1. KLaAl₂As₂ (space group Pm, No. 6): HSE06@PBE (remark: doubtful: the step to a band edge, which was taken from another method's bands, may not hold here) theoretical direct gap Eg,dir 0.432 eV
2. SnSi₄C₅ (space group P3m1, No. 156), +4.5% uniaxial strain along [11-20]: HSE06@PBE theoretical direct gap Eg,dir 3.440 eV
3. BiSbTe₃, 2D form, +3.2% biaxial strain in its plane: GLLB-SC theoretical direct gap Eg,dir 1.499 eV
4. InGaO₃ (space group R32, No. 155), +2% biaxial strain in the (0001) plane: HSE06@PBE theoretical direct gap Eg,dir 3.184 eV; vs experiment: unstrained InGaO3 (β-Ga2O3 type, C2/m): band gap = 3.3 eV (approximate)
5. Lu4Ti3O12 (space group R-3), -3% biaxial strain in the (0001) plane, other dimensions held: PBE0 theoretical direct gap Eg,dir 5.539 eV
6. LiF₂H (space group R3̄m, No. 166): PBE0@PBE theoretical direct gap Eg,dir 11.12 eV
7. half-Heusler HfPtGe (space group F-43m): B3LYP theoretical direct gap Eg,dir 2.076 eV
8. cubic double perovskite Ba₂YNbO₆: HSE06@PBE theoretical direct gap Eg,dir 4.880 eV; vs experiment: band gap = 3.8 eV (powder, diffuse reflectance)
9. Ba₂LaSbO₆ (space group C2/m, No. 12), at 6 GPa: PBEsol theoretical direct gap Eg,dir 4.311 eV
10. BaSnZr₂O₆ (space group Pmm2, No. 25), +1% biaxial strain in the (001) plane, other dimensions held: PBE0@PBE theoretical direct gap Eg,dir 4.819 eV
11. AlN, sheet, -1.6% uniaxial strain along a shortest lattice vector: PBE0@PBE theoretical direct gap Eg,dir 5.534 eV
12. GaS (space group P63mc), on the lattice of GaSe: PBE+D3(BJ) theoretical direct gap Eg,dir 0.870 eV; vs experiment: unstrained GaS (P63/mmc): smallest direct gap = 2.8 eV (298 K, approximate one-photon absorption edge)
13. LiH (space group Fm-3m), +3.6% shear strain between [110] and [001]: HSE06@PBE theoretical direct gap Eg,dir 3.966 eV
14. Ga3AlN4 (space group P3m1): r2SCAN theoretical direct gap Eg,dir 2.787 eV; vs experiment: Ga3AlN4 (alloy, P63mc): band gap = 3.95 eV (film, 106 nm, 300 K, spectroscopic ellipsometry)
15. BZrN₂Cl (space group I4̄m2, No. 119): HSEsol theoretical direct gap Eg,dir 4.062 eV
16. hawleyite (CdS), +1.5% uniaxial strain along [111]: GW (G0W0@LDA) theoretical direct gap Eg,dir 1.951 eV; vs experiment: unstrained CdS (zincblende, F-43m): band gap = 2.53 eV
17. LiBiNF (space group R3m, No. 160): PBE0@PBE theoretical direct gap Eg,dir 3.153 eV
18. InAl₂NP₂ (space group I4̄m2, No. 119), on the lattice of InAl2NAs2: PBE theoretical direct gap Eg,dir 0.178 eV
19. PbZrO₃ (space group Amm2, No. 38), -2% biaxial strain in the (001) plane: PBE theoretical direct gap Eg,dir 2.961 eV
20. GeS2, sheet, +0.8% biaxial strain in its plane: HSE06 theoretical direct gap Eg,dir 2.725 eV
21. Na₆SiWO₈ (space group P2, No. 3): HSE06 theoretical direct gap Eg,dir 4.546 eV
22. NaNbO3 (space group Amm2): HSE06 theoretical direct gap Eg,dir 4.483 eV; vs experiment: NaNbO3 (Pbcm): smallest direct gap = 4.45 eV (295 K, spectroscopic ellipsometry)
23. alpha-BeCl2 (space group Ibam): GW (G0W0@PBE) theoretical direct gap Eg,dir 9.404 eV
24. Sr₃ZrHfTiO₉ (space group Amm2, No. 38): PBE theoretical direct gap Eg,dir 2.966 eV